Calculated properties

At the PET-MAD-S 1.6 (machine-learned potential) level, Sr2Au6In [Fm-3m] shows a mean atomic volume of 23.9 Å^3/atom.

According to r²SCAN, rhombohedral As4 Bi1 Ga1 In4 [R3m, rhombohedral] has a mean atomic volume of 29.2 Å^3/atom.

According to HSE, rhombohedral La1 O3 Y1 [R-3, rhombohedral] (under biaxial strain of -1.5% in the (11-20) plane) has a mean atomic volume of 15.7 Å^3/atom.

At the DFT-LDA level, AlB2-type TiB2 shows a mean atomic volume of 8.2 Å^3/atom. Experimentally, it has a volume of 8.59 Å³/atom (diffraction).